Simulation summary

We ran DFT-PBEsol on BaRuO2S [P4/mmm] (remark: doubtful) and found that its max. atomic spin moment ms is 1.113 μB.

When Al₂Ir [P4/mmm] (uniaxial strain ∥ [110]: +1%) is calculated with revPBE, the calculated Eg is 0.00 eV.

When tetragonal WMgSr₂O₆ ((001) plane strained biaxially by +2%) is calculated with HSE06@PBE, the calculated Eg^dir is 4.768 eV. In experiments on unstrained WMgSr2O6 (I4/m), the optical gap is 3.6 eV (onset of absorption, approximate).

When AlCu₂Zr [Fm3̄m] (keeping the ZrCu₂Cd lattice) is calculated with DFT-PBEsol, the density of states N(E) averaged over approximately EF ± 0.2 eV is 0.349 states/eV per atom and the mean Fermi speed is 6.707 10⁵ m/s.

We ran DFT-PBEsol on osbornite (TiN) and found that its crystallographic density Dx is 5.507 g/cm^3, its average distance from each atom to its closest neighbor is 2.105 angstrom, its a-axis lattice constant is 4.210 angstrom and its avg. NN distance at the Ti site (6 neighbors) is 2.105 angstrom. In the lab, it shows a density of 5.44 g/cm³ (cubic, theoretical (X-ray) density) and a = 4.241 Å (powder).

When W₃NbS₈ [Pm] is calculated with r²SCAN+D3(BJ), the crystallographic density Dx is 6.729 g/cm^3, the average distance from each atom to its closest neighbor is 2.417 angstrom, the a-axis lattice constant is 5.760 angstrom, the cell parameter along the b axis is 3.250 angstrom, the unit-cell parameter c is 11.94 angstrom and the lattice angle β of the conventional cell is 95.79 degrees.

When MnMoB₂ [I4₁md] is calculated with MACE-MPA-0 (machine-learned potential), the formation energy per atom is -0.48 eV per atom.

We ran GFN1-xTB (tight binding) on GeSi₂C₂ [R3m] (P = 1.5 GPa) (remark: doubtful: it relaxed to a cell whose proportions differ from the given one's by over 8%) and found that its density of states N(E) averaged over approximately EF ± 0.2 eV is 0.247 states/eV per atom.

When tausonite (TiSrO₃) (uniaxial strain ∥ [110]: +1.2%) is calculated with DFT-PBE, the average electron effective mass is 0.59 m_e. Experimentally, TiSrO3 (Pm-3m) has an electron mass of 1.5 mₑ (a cyclotron mass, at a low temperature, by quantum oscillations, on electron-doped single crystals).

We ran DFT (LDA) on Cd₄STe₂Se [Pmm2] and found that its average electron effective mass is 0.05 m_e.

We ran PW91 on a two-dimensional crystal of NiO₂ (+3% in-plane biaxial strain) and found that its lowest zone-center optical phonon frequency (negative if imaginary) is 459.6 cm⁻¹.

When Ga₃B₃N₄P₂ [P3m1] is calculated with rev-vdW-DF2, the formation energy per atom is 0.16 eV per atom.

When CuRu₄Ta₂Ti₃ [P4mm] ((001) plane strained biaxially by +1.6%) is calculated with MACE-MPA-0 (machine-learned potential), the mean atomic volume is 15.2 Å³/atom.

We ran DFT-PBE on AlB₂N₂P [P3m1] and found that its hole eff. mass (directional harmonic avg.) is 0.380 m_e, its arithmetic mean of the Voigt and Reuss shear moduli is 127.4 GPa, its Hill-averaged Young's modulus is 316.3 GPa, its C11 is 357.6 GPa and its C12 is 159.8 GPa.

We ran DFT-r2SCAN on GeGa₂Sb₂S₇ [P3m1] and found that its hole eff. mass (directional harmonic avg.) is 0.628 m_e.

When ordered Ga₀.₇₅Al₀.₂₅Sb [P3m1] is calculated with DFT-PBE, the formation energy per atom is -0.15 eV per atom.